Ba3HfTi2O9 (Pmm2) | r2SCAN | calculated band gap Eg 2.55 eV
wurtzite CdTe (P63mc) | r2SCAN | average volume per atom 35.0 Å³ per atom [measured: CdTe (F-43m): volume = 34.01 Å³/atom (diffraction)]